DFT results

Crystal & Symmetry & System & Functional & Remark & Enthalpy of formation [eV/atom] & observed \\
\hline
hexagonal carborundum (SiC) & P$\bar{6}$m2 & - & GGA-PBE & - & -0.1 & SiC (phase not stated): formation enthalpy -65.3 kJ/mol (298 K, marked uncertain) \\
trigonal MnCrP$_2$ & P$\bar{3}$m1 & - & revPBE & doubtful: it includes the strain energy of another functional's geometry & -0.4 & - \\
beta-Si3N4 & P63/m & started as P63 & PBE+D2 & doubtful: it includes the strain energy of another functional's geometry & -1.2 & formation enthalpy -828 kJ/mol (powder, 298.15 K, fluorine combustion calorimetry) \\
rhombohedral ZrGeSi$_2$O$_8$ & R3m & - & GGA-PBE & - & -2.6 & - \\